With r2SCAN meta-GGA, we obtain for SnSi<sub>5</sub>C<sub>6</sub> (C2) (+2.4% equibiaxial strain in (100)) a calculated band gap of 1.73 eV.
Calculations on ZnSnO<sub>2</sub> (P4mm) with HSE06@PBE yield a calculated band gap of 2.23 eV.
Calculations on Na<sub>2</sub>LaYO<sub>4</sub> (C2/m) ([100] axis strained uniaxially by -3%) with GW (G₀W₀@PBE) yield a calculated band gap of 5.71 eV.
Calculations on ordered Ge<sub>0.5</sub>Si<sub>0.5</sub>C (P3m1) with GW (G₀W₀@PBE) yield a calculated band gap of 2.44 eV.
With GGA-PBE, we obtain for ordered In<sub>0.5</sub>Al<sub>0.5</sub>As<sub>0.5</sub>P<sub>0.5</sub> (Pmn2<sub>1</sub>) (lattice fixed to that of InGaAsP) a calculated band gap of 1.32 eV.
With MS2, we obtain for B2 AlRu (lattice fixed to that of TiRu) a calculated band gap of 0.00 eV. Measurements on unstrained AlRu (Pm-3m) find a band gap of 0 eV (metallic, no gap).
With DFT-LDA, we obtain for marcasite-type FeSe<sub>2</sub> a calculated band gap of 0.29 eV. Experiment gives FeSe2 (Pnnm) a band gap of 0.9 eV.
With GGA-PBEsol, we obtain for ordered Ga<sub>0.75</sub>Al<sub>0.25</sub>P (Amm2) (+0.75% equibiaxial strain in (001)) a calculated band gap of 1.36 eV.
With rSCAN, we obtain for Hf<sub>2</sub>ZrCN<sub>2</sub> (I4/mmm) (-2.4% equibiaxial strain in (001)) a calculated band gap of 0.00 eV.
With GGA-PBEsol, we obtain for BeZnSe2 (P3m1) (+4.5% shear strain between [0001] and [11-20]) a calculated band gap of 1.97 eV.
Calculations on ordered Sn<sub>0.5</sub>Ge<sub>0.5</sub>Te (Cm) with GW (G₀W₀@PBE) yield a calculated band gap of 0.61 eV.
With HSE06@PBE, we obtain for PbCd<sub>2</sub>F<sub>6</sub> (I4/mmm) a calculated band gap of 4.03 eV.
With PBE0@PBE, we obtain for Ga<sub>5</sub>AlAs<sub>6</sub> (R3) a calculated band gap of 1.70 eV.
Calculations on Ti<sub>6</sub>CN<sub>5</sub> (P-3m1) (lattice fixed to that of Hf<sub>6</sub>CN<sub>5</sub>) with WC yield a calculated band gap of 0.00 eV.
With MS2, we obtain for SnO<sub>2</sub> (P6<sub>2</sub>22) a calculated band gap of 2.34 eV. Measurements on SnO2 (P42/mnm) find a band gap of 3.6 eV (300 K, optical).
With PBE0@PBE, we obtain for ordered In<sub>0.5</sub>Ga<sub>0.5</sub>N (P3m1) (-1.5% equibiaxial strain in (11-20)) a calculated band gap of 1.78 eV. As measured, In0.5Ga0.5N (alloy, wurtzite, P63mc) has a band gap of 1.75 eV (film, 295 K, optical absorption).
With HSE06@PBE, we obtain for TlBiS2 (R-3m) a calculated band gap of 0.91 eV. In experiments on TlBiS2 (R-3m), the band gap is 0.4 eV.
With LAK, we obtain for Sr2ZrNbO6 (P4/mmm) a calculated band gap of 0.00 eV.
With DFT-LDA, we obtain for ordered Ga<sub>0.5</sub>Al<sub>0.5</sub>As (Pmc2<sub>1</sub>) a calculated band gap of 0.89 eV.
With GGA-PBE, we obtain for In<sub>3</sub>Cu<sub>5</sub>O<sub>4</sub> (C2/m) (under 10 GPa pressure) a calculated band gap of 0.00 eV.
Calculations on CsCl-type CuZr (uniaxial ε_[110] = +1%, ε<sub>⊥</sub> = 0) with PBE+rVV10L yield a calculated band gap of 0.00 eV.
With HSE06 hybrid DFT, we obtain for Pd<sub>3</sub>PtSe<sub>4</sub>S<sub>4</sub> (P-1) (+3% equibiaxial strain in (001)) a calculated band gap of 0.00 eV.
Calculations on δ3-MoN with GGA-PBEsol yield a calculated band gap of 0.00 eV. When it is measured, the band gap is 0 eV (hexagonal, ordered, a metal, no gap).
With r2SCAN meta-GGA, we obtain for LiCaGa (P-6m2) a calculated band gap of 0.00 eV.